Simulation summary

| Formula | Symmetry | Case | Theory | Remark | Result | expt. |
|---|---|---|---|---|---|---|
| Ti5CuAl4 | P4/mmm | - | PBEsol | - | enthalpy of formation -0.35 eV/atom | - |
| Si₂Sn | I4̄m2 | - | PBEsol | - | atomic volume 24.4 Å3/atom | - |
| InO₃Sb | Pna2₁ | - | mBEEF | - | enthalpy of formation -1.52 eV/atom | - |
| AlGaLi₂Se₄ | I4̄2m | - | optPBE-vdW | without LO-TO splitting | top zone-centre optical mode 388 1/cm | - |
| molybdenum | - | -1.5% uniaxial deformation along [001] | r2SCAN | - | atomic volume 15.5 Å3/atom | unstrained Mo (Im-3m): volume 15.59 Å³/atom (diffraction) |
| BaO₆PbW₂ | Fm3̄m | - | AM05 | - | atomic volume 12.8 Å3/atom | - |
| tetragonal silicon disulfide | I4̄2d | biaxial ε_∥ = +1.6%, (100) plane | SG4 | - | atomic volume 22.2 Å3/atom | unstrained SiS2 (I-42d): volume 21.34 Å³/atom (diffraction) |
| Mg2Cd2STe3 | Cm | -3.6% biaxial strain in the (001) plane, other dimensions held | PBEsol | - | minimum optical phonon frequency ω_min at the Γ point (imaginary modes negative) 21.96 1/cm | - |
| O₅SnW | Amm2 | - | LDA | without LO-TO splitting | top zone-centre optical mode 932 1/cm | - |
| Br₅ClCs₂Ru | I4mm | - | r2SCAN | - | minimum optical phonon frequency ω_min at the Γ point (imaginary modes negative) -35.96 1/cm | - |
| potassium hexabromohafnate | C2/m | - | PET-MAD-S 1.6 (machine-learned potential) | - | atomic volume 33.2 Å3/atom | - |
| Ag₂CuS₄Sb | I4̄ | - | r2SCAN | - | enthalpy of formation -0.24 eV/atom | - |
| KLiO | Cmce | - | LDA | - | atomic volume 13.6 Å3/atom | - |
| CsIO₆Si | P312 | - | PBEsol+D3 | - | atomic volume 16.0 Å3/atom | - |
| GeO2 | Ima2 | +1% uniaxial strain along [100] | r2SCAN | - | minimum optical phonon frequency ω_min at the Γ point (imaginary modes negative) 79.37 1/cm; relative permittivity ε_r (electronic contribution, averaged over directions) 2.311; polarization-averaged long-wavelength refractive index 1.520 | unstrained GeO2 (P42/mnm): electronic permittivity 4.4 (along c); unstrained GeO2 (amorphous): refractive index 1.6 (glass) |
| Hg₂MgSe₆Zn₃ | P3m1 | - | MACE-MPA-0+D3(BJ) (machine-learned potential) | - | bulk elastic modulus 54 GPa | - |
| Al₂Ir₃Ta | P4/mmm | - | LDA | - | atomic volume 13.8 Å3/atom | - |
| Sc₂SeTe | P6₃/mmc | - | MACE-MPA-0 (machine-learned potential) | without LO-TO splitting | top zone-centre optical mode 181 1/cm | - |
| AgGaY₂ | P4/mmm | - | PBEsol | - | elastic stiffness coefficient c13 61.17 GPa; elastic stiffness coefficient c33 108.0 GPa; elastic stiffness coefficient c44 44.10 GPa; direction-averaged Drude plasma frequency 3.632 eV; free-carrier plasma energy in the ab plane 3.636 eV; bare c-axis plasma frequency ω_p,c 3.626 eV | - |
| AtPZn₂ | I4̄2d | - | PBEsol | doubtful | static k value 13.7 | - |
| NaAgLi2ZrO4 | Cm | - | PBEsol | - | static k value 14.5 | - |
| KRhS2 | P-3m1 | - | PET-OMat-S (machine-learned potential) | - | bulk elastic modulus 66 GPa | - |
| fluorite calcium fluoride | - | input symmetry Immm | PET-OMAD-S (machine-learned potential) | without LO-TO splitting | top zone-centre optical mode 317 1/cm | highest zone-centre phonon 323 cm⁻¹ (fluorite, single crystal, 300 K, Raman spectroscopy) |
| Cd₂Cs₂S₄Sr | C2/m | - | r2SCAN | - | avg. NN distance at the Cd site (4 neighbors) 2.587 Å | - |